Simulation summary

formula & symmetry & system & method & theoretical band gap [eV] & expt. \\
\hline
Cu$_{2}$GaAsSe$_{4}$ & #121 & (100) facet, film 11.4 angstroms in thickness & HSE06 hybrid DFT & 0.00 & - \\
Ti$_{2}$Au$_{2}$Al$_{3}$Ga & #69 & - & MS0 & 0.00 & - \\
AuZn$_{2}$Ga & #123 & (110) facet, film 4.9 angstroms in thickness & HSE06 hybrid DFT & 0.00 & - \\
Ga3N2P & P3m1 & (11-20) surface, 10.2 Å film & v2-sregTM & 0.37 & - \\
Hf$_{4}$O & #43 & (110) facet, film 14.9 angstroms in thickness & HSE06 hybrid DFT & 0.00 & - \\
Al$_{2}$PAs & #29 & (100) facet, film 13.6 angstroms in thickness & SCAN & 1.59 & - \\
GaSnTe & #166 & freestanding sheet, 1L & r2SCAN+D3(BJ) & 0.00 & - \\
BaSrZnBi$_{2}$ & #36 & - & HSEsol & 0.39 & - \\
SrRhSn & #129 & (100) facet, film 6.7 angstroms in thickness & HSE06 hybrid DFT & 0.00 & - \\
In$_{2}$Al & #15 & (001) facet, film 13.3 angstroms in thickness & HSE06 hybrid DFT & 0.00 & - \\
chromium disulfide (CrS$_{2}$) & #160 & freestanding sheet, 2-layer & HISS & 1.09 & - \\
CdZnSSe & #6 & (010) facet, film 6.0 angstroms in thickness & r2SCAN meta-GGA & 2.52 & Cd0.5Zn0.5S0.5Se0.5 (wurtzite, P63mc): band gap = 2.45 eV (film, 300 K, optical transmission) \\